Simulation summary

DFT-LDA gives hexagonal cadmium(II) telluride a volume of 32.6 A^3/atom. As measured, CdTe (F-43m) has a volume of 34.01 Å³/atom (diffraction).

PBE+D3(BJ) gives beta-gallium monoselenide (at 1 GPa) a hole eff. mass (directional harmonic avg.) of 0.203 mₑ. Experiment gives GaSe (hexagonal, P63/mmc) at ambient pressure a hole mass of 0.8 m_e (in the basal plane).

DFT (PBEsol) gives Pb2Si6CGe7 (P3m1) a ΔH_f of 0.32 eV atom⁻¹.

CHGNet 0.3.0 (machine-learned potential) gives MoP (P-6m2) (-0.75% biaxial strain in the (0001) plane) a lowest zone-center optical phonon frequency (negative if imaginary) of 264.4 cm-1.

DFT (PBEsol) predicts that Sn2Si2CGe3 (No. 38) has a calculated E_gap of 0.00 eV.

r2SCAN meta-GGA predicts that HfNbN2 (No. 123) has an electronic density of states near the Fermi level (within about 0.2 eV) of 0.437 states/eV per atom, a Hill shear modulus of 145.1 GPa, an E_Hill of 375.6 GPa, an elastic tensor component C11 of 482.5 GPa, an elastic tensor component C12 of 294.5 GPa and an elastic tensor component C13 of 143.7 GPa.

r2SCAN meta-GGA predicts that Ag2ZnPbS4 (No. 121) has a ΔH_f of -0.36 eV atom⁻¹.

DFT (PBEsol) predicts that TiSiC2 (No. 156) (remark: doubtful) has a hole eff. mass (directional harmonic avg.) of 1.296 mₑ.

CHGNet 0.3.0 (machine-learned potential) gives gallium monophosphide (at 4 GPa) a volume of 19.9 A^3/atom. Experiment gives GaP (F-43m) at ambient pressure a volume of 20.24 Å³/atom (diffraction).

DFT (PBE) predicts that TiWNi4 (No. 12) (under biaxial strain of +2% in the (010) plane) has an electronic density of states near the Fermi level (within about 0.2 eV) of 0.722 states/eV per atom, an E_strain of 8.808 meV/atom and a ⟨σ_∥⟩ (tension positive) of 5.630 GPa.

PET-OMAD-S (machine-learned potential) predicts that CdHgSTe (No. 160) has a ΔH_f of -0.27 eV atom⁻¹.

DFT (PBEsol) gives Sn3Si (P3m1) (-2.25% uniaxial strain along [0001]) a lattice parameter a of 4.429 angstrom, a cell parameter along the c axis of 7.140 angstrom, a ρ of 5.260 g/cm^3, a ⟨d_NN⟩ of 2.645 angstrom, a shortest Si nearest-neighbour distance of 2.582 angstrom and a maximum first-shell bond length around silicon of 2.662 angstrom.

DFT (PBEsol) predicts that KNaPbN2 (No. 115) (remark: doubtful) has an electronic density of states near the Fermi level (within about 0.2 eV) of 0.140 states/eV per atom.

PBEsol+U predicts that TiWO5 (No. 38) (under biaxial strain of +2.4% in the (010) plane) has a volume of 13.4 A^3/atom.

PBE+D3(BJ) predicts that Ti2S3Te (No. 156) has a volume of 20.0 A^3/atom.

PBE+D3(BJ) gives SnHfS4 (No. 164) (same cell size and shape as SnPtS4) (remark: without LO-TO splitting) a highest optical phonon frequency at Γ of 367 cm-1.

rev-vdW-DF2 gives GeSi3O8 (No. 65) an electron band mass of 0.39 mₑ.

r2SCAN meta-GGA predicts that MgCdW2O6 (R3) has an electronic density of states near the Fermi level (within about 0.2 eV) of 0.552 states/eV per atom.

PBE+D3(BJ) gives copper(I) gallium oxide (No. 156) a net magnetic moment μ of 0.03 μB/atom.

WC gives YIn2N3 (No. 164) a volume of 13.3 A^3/atom.

DFT (PBE) predicts that KLaPdO3 (C2/m) (remark: doubtful) has a hole eff. mass (directional harmonic avg.) of 3.191 mₑ.

PET-OMat-S (machine-learned potential) gives TaMnC (No. 119) (remark: not the ground state) a lowest zone-center optical phonon frequency (negative if imaginary) of 131.9 cm-1.

SevenNet-l3i5+D3(BJ) (machine-learned potential) predicts that HgMgSeTe (No. 160) has a B_0 of 42 GPa.

PBE+D3(BJ) gives Al5As2Sb3 (No. 119) (under biaxial strain of +0.5% in the (001) plane) an E_strain of 0.379 meV/atom and a ⟨σ_∥⟩ (tension positive) of 0.454 GPa.

DFT (PBEsol) gives Mg2ZnO3 (No. 71) (under biaxial strain of +4.5% in the (001) plane) a volume of 10.1 A^3/atom.

vdW-DF-cx predicts that lead(II) oxalate (No. 2) (+1% equibiaxial strain in (001), other strain components zero) has a calculated E_g^dir of 2.769 eV.

r2SCAN meta-GGA gives HfTi2SiO8 (No. 47) (at 2.5 GPa) a maximum first-shell bond length around titanium of 2.068 angstrom and a relative volume change of -1.004 %.

vdW-DF-cx gives zinc blende SiGe a volume of 21.9 A^3/atom.

DFT (PBEsol) gives Ni4SiGe3 (No. 6) (under biaxial strain of -1% in the (001) plane) a calculated E_gap of 0.00 eV.

DFT (PBE) predicts that fct CoPt has an electronic density of states near the Fermi level (within about 0.2 eV) of 1.068 states/eV per atom, an average Fermi velocity of 3.932 10⁵ m/s, a DOS spin polarization near E_F of -62.41 % and a highest spin magnetic moment among all atomic sites of 1.845 μ_B. When it is measured, the ordered moment is 1.7 μB (for Co, on a powder).

DFT (PBEsol) gives In3GaO6 (No. 155) (under biaxial strain of +0.75% in the (10-10) plane) an electron band mass of 0.16 mₑ.

DFT-LDA gives Mg3Cu3P4 (No. 215) an electronic density of states near the Fermi level (within about 0.2 eV) of 0.488 states/eV per atom.